Computed values

Within LDA, Li₃Hg₂In₃Te₈ in P4̄, no. 81 is found to have a calculated direct band gap of 0.715 eV.
SiC in P6̄m2, no. 187 (-2% uniaxial deformation along [0001]) was studied in HSE12, where its calculated direct band gap equals 3.023 eV. Measurements on unstrained SiC (cubic, F-43m) find a smallest direct gap of 6.0 eV (300 K).
ullmannite-type IrBiTe was studied in HSE06, where its calculated direct band gap equals 1.274 eV.
Within r²SCAN0, MgZn₂S₃ in I4̄m2, no. 119 is found to have a calculated direct band gap of 4.648 eV.
Within LDA, InAl₂P₂As in I4̄m2, no. 119 (in the unit cell of GaAl₂P₂As) is found to have a calculated direct band gap of 1.577 eV.
Within PBEsol0, CdCu₂GeTeSe₃ in Cm, no. 8 is found to have a calculated direct band gap of 1.296 eV.
Within DD-r²SCANH, Ba2ICl3 in Cm is found to have a calculated direct band gap of 6.735 eV.
Within vdW-DF3-opt1, Cs₂TaSBr₅ in I4mm, no. 107 is found to have a calculated direct band gap of 1.801 eV.
YAgSeS in P3m1, no. 156 (+1% equibiaxial strain in (0001)) was studied in r²SCANh, where its calculated direct band gap equals 2.762 eV.
SrSc₂O₄ in Fd3̄m, no. 227 was studied in BLYP, where its calculated direct band gap equals 3.830 eV.
Pb₂SrS₃ in P3̄m1, no. 164 was studied in B1WC, where its calculated direct band gap equals 1.759 eV.
Within GLLB-SC, BePbZn₂S₄ in I4̄2m, no. 121 is found to have a calculated direct band gap of 3.154 eV.
Within GW (G0W0@r²SCAN), AgP2 in P21/c (+2% biaxial strain in the (100) plane, other dimensions held) is found to have a calculated direct band gap of 1.177 eV.
AuSbF₆ in R3̄, no. 148 was studied in HISS, where its calculated direct band gap equals 3.575 eV.
SbAsN6 in R3 was studied in HSE06, where its calculated direct band gap equals 1.899 eV.
Within HISS, BaAg₂TiF₈ in P2/m, no. 10 (under 4 GPa pressure) is found to have a calculated direct band gap of 4.329 eV.
KNaYScSe₄ in P2/m, no. 10 was studied in HISS, where its calculated direct band gap equals 2.914 eV.
ordered Sn₀.₅Ge₀.₂₅Si₀.₂₅ in P4̄m2, no. 115 (-1% equibiaxial strain in (001)) was studied in HSE06, where its calculated direct band gap equals 0.684 eV.
TiOs₂Sn in Fm3̄m, no. 225 (in the unit cell of TiOs₂Ge) was studied in HSE06 (remark: doubtful), where its calculated direct band gap equals 1.471 eV.
In₄BPAs₄ in Imm2, no. 44 was studied in HISS (remark: doubtful), where its calculated direct band gap equals 0.590 eV.
YGe₂NbO₈ in I4̄, no. 82 (in the unit cell of ScGe₂NbO₈) was studied in CAM-B3LYP, where its calculated direct band gap equals 8.027 eV.
ScI3 in R-3 (-3% biaxial strain in the (0001) plane) was studied in HSE06+D3, where its calculated direct band gap equals 3.237 eV, its strain energy equals 9.316 meV per atom and its average in-plane normal stress (+ tensile, − compressive) equals -1.294 GPa.
Within HSE06+D3(BJ), delta-GaSe in P6₃mc, no. 186 (uniaxially strained by +2% along [11̄00], zero transverse strain) is found to have a calculated direct band gap of 1.644 eV. Measurements on GaSe (P63mc) find a band gap of 2.3 eV (film, 3 layers, 77 K, scanning tunnelling spectroscopy).
CuCd2GaSe4 in I-42m was studied in MVS, where its calculated direct band gap equals 1.235 eV.